First-principles data

Formula & Symmetry & measured & Method & Remark & Formation enthalpy [eV atom⁻¹] \\
\hline
GdAlO3 perovskite & - & formation enthalpy = -1785 kJ/mol, or -3.7001 eV/atom (perovskite, 298 K) & DFT-PBEsol & - & -3.38 \\
Ag5SbS4 & Cmc21 & - & optB88-vdW & - & -0.13 \\
zinc-blende InP & F-43m & formation enthalpy = -22 kcal/mol & DFT-HSE06 & - & -0.34 \\
AlV4S8 & F-43m & - & DFT-r2SCAN & - & -1.22 \\
Co1 Ge3 La1 & I4mm & - & revPBE+D3 & - & -0.71 \\
yellow-phase CsPbI3 & - & formation enthalpy = -538.9 kJ/mol (solution calorimetry in DMSO) & optB86b-vdW & - & -1.07 \\
Pd1 Sc1 & Pm-3m & formation enthalpy = -179 kJ/mol & r²SCAN0 & - & -1.01 \\
spinel ZnGa2O4 & Fd-3m & - & LAK & - & -2.07 \\
F1 K1 & Fm-3m & formation enthalpy = -567 kJ/mol, or -2.94 eV/atom (298.15 K, National Bureau of Standards evaluated thermochemical data) & revTPSS & - & -2.67 \\
type-II clathrate Na3Si17 & - & - & B3LYP & - & 0.07 \\
Fe3Al & Fm-3m & formation enthalpy = -78 kJ/mol (assessed experimental data) & DFT (LDA) & - & -0.10 \\
Br1 Cu1 Se3 & Pmna & - & LAK & - & -0.21 \\
2H-WSe2 & P63/mmc & formation enthalpy = -190 kJ/mol (at 298 K) & DFT (LDA) & - & -0.61 \\
Al2Mo3O12 & P21/c & - & PBE+U & - & -2.39 \\
ErPdSb & F-43m & - & rVV10 & - & -1.03 \\
CdI2-type VCl2 & - & formation enthalpy = -452 kJ/mol, or -1.56 eV/atom (298 K) & DFT-PBE & - & -1.23 \\
Bi4 Ce3 Pd3 & I-43d & - & optB88-vdW & - & -0.79 \\
monoclinic WO2 & - & formation enthalpy = -589.5 kJ/mol, or -2.037 eV/atom (monoclinic, 298 K) & r²SCANh & - & -2.06 \\
Co1 Ho1 O3 & Pnma & - & PBE+U & - & -2.55 \\
Ga2 Ge1 Na2 S6 & Fdd2 & - & vdW-DF3-opt2 & - & -0.84 \\
perovskite YTiO3 & - & - & LAK & - & -3.52 \\
1T-ZrS2 & - & formation enthalpy = -135.3 kcal/mol (298 K) & BLYP & it relaxed far from the starting structure & -1.66 \\
Co1 F2 & P42/mnm & formation enthalpy = -692 kJ/mol (single crystal, 298 K) & PBE+D3 & D3 may have made this false & -1.70 \\
Cs1 N1 O3 & P31 & formation enthalpy = -506 kJ/mol (298 K) & PET-OMATPES (a learned potential that was trained on r²SCAN), at its own relaxed structure and not DFT's & - & -1.03 \\